* Sr$_{2}$MoO$_{4}$ in No. 14: r2SCAN+U bulk elastic modulus 121 GPa
* Ni$_{2}$MnGa in No. 139: DFT (PBEsol) bulk elastic modulus 185 GPa [lab value: Ni2MnGa (L2_1, Fm-3m): bulk modulus 146 GPa]
* RbLu(SO$_{4}$)$_{2}$ in No. 13: r2SCAN meta-GGA bulk elastic modulus 37 GPa
* ZrW$_{2}$B$_{6}$ in No. 166: DFT (PBEsol) bulk elastic modulus 302 GPa
* Fe$_{12}$O$_{15}$(OH)$_{6}$·H$_{2}$O in No. 5: r2SCAN+U+rVV10 bulk elastic modulus 86 GPa
* CuCo2O4 in Imma: r2SCAN+U bulk elastic modulus 204 GPa
* Ca$_{4}$Y$_{2}$Mn$_{3}$Al$_{9}$ in No. 164: r2SCAN meta-GGA bulk elastic modulus 62 GPa
* SnTeS$_{4}$ in No. 13: r2SCAN meta-GGA bulk elastic modulus 22 GPa
* Gd$_{3}$In$_{5}$O$_{12}$ in No. 148: r2SCAN meta-GGA bulk elastic modulus 153 GPa
* Li$_{2}$CoFeAlS$_{5}$ in No. 1: r2SCAN meta-GGA bulk elastic modulus 52 GPa
* TlIn$_{5}$S$_{8}$ in No. 12: r2SCAN meta-GGA bulk elastic modulus 44 GPa
* W$_{2}$MoN$_{6}$ in No. 189: r2SCAN meta-GGA bulk elastic modulus 366 GPa
* Fe$_{3}$RhAl$_{4}$ in No. 139: r2SCAN meta-GGA bulk elastic modulus 137 GPa
* RbLiCl$_{2}$ in No. 63: r2SCAN meta-GGA bulk elastic modulus 20 GPa
* Zr3Co3Ge2As in P-62m: r2SCAN meta-GGA bulk elastic modulus 153 GPa
* antifluorite Na$_{2}$O: r2SCAN meta-GGA bulk elastic modulus 53 GPa [lab value: bulk modulus 55.6 GPa (synchrotron powder X-ray diffraction in a diamond anvil cell)]